First-principles data

CdI2-type MgBr2; PBE+D3(BJ); ΔHf -1.74 eV atom⁻¹ [measured: formation enthalpy = -519 kJ/mol (298 K)]
Sn4CuAg11 (Pm), -3% biaxial strain in the (001) plane, other dimensions held; SevenNet-0 (machine-learned potential); total energy per atom referenced to zero strain 19.41 meV atom⁻¹; half-trace of the in-plane stress tensor (compression negative) -5.971 GPa
cubic TiBaO3; BLYP; K0 153 GPa [measured: bulk modulus = 200 GPa (cubic perovskite)]
β-NaS; GLLB-SC; directionally averaged hole effective mass (harmonic mean) 1.266 m0
Li3AgCl3Br (I4mm), -1% uniaxial strain along [110]; HSE06@PBE; theoretical bandgap 3.85 eV
ZrO2 (Pca21), -1.2% biaxial strain in the (100) plane; DFT-PBE; atomic volume 11.4 A^3/atom [measured: unstrained ZrO2 (Pca21): volume = 11.28 Å³/atom (diffraction)]
V3Bi3N8 (Pm); r2SCAN+D3(BJ); theoretical bandgap 0.47 eV
ZnMgSi2N4 (P2_1), +1.6% uniaxial strain along [100]; PBE0@PBE; theoretical smallest valence-to-conduction band gap at the same k-point 6.130 eV
TaInK4Cl12 (R-3m), +1.5% biaxial strain in the (0001) plane; HSE06@PBE; theoretical bandgap 3.33 eV
LiBr2F (P4/mmm); PET-MAD-S 1.6 (machine-learned potential) (remark: doubtful: the cell is unstable against strain in DFT); second-order elastic constant C11 64.69 GPa; second-order elastic constant C12 -3.33 GPa; second-order elastic constant C13 9.72 GPa; second-order elastic constant C33 86.89 GPa; second-order elastic constant C44 -7.03 GPa
GaAgOTe (R3m), at 8 GPa; DFT (LDA); D(E) averaged from about 0.2 eV below to about 0.2 eV above EF 0.373 states/eV per atom
Ni2FeTeO6 (R3); DFT (r2SCAN) (remark: not the ground state); D(E) averaged from about 0.2 eV below to about 0.2 eV above EF 0.109 states/eV per atom; spin polarisation near the Fermi level -76.44 %; maximum local spin moment 3.963 Bohr magnetons
MgTe (P63mc), at 3 GPa; DFT-PBE; directionally averaged hole effective mass (harmonic mean) 0.466 m0
MoW3S6Se2 (Imm2); B3LYP; theoretical bandgap 1.74 eV
HgMgAg2As2S6 (P1); DFT-PBEsol; electron band mass 0.43 m0
SnZnO2 (P4mm), on the lattice of CdSnO2; PBE+D3(BJ); average nearest-neighbor distance 2.097 Å; ⟨d⟩ from the Zn site to its 4 NNs 2.042 Å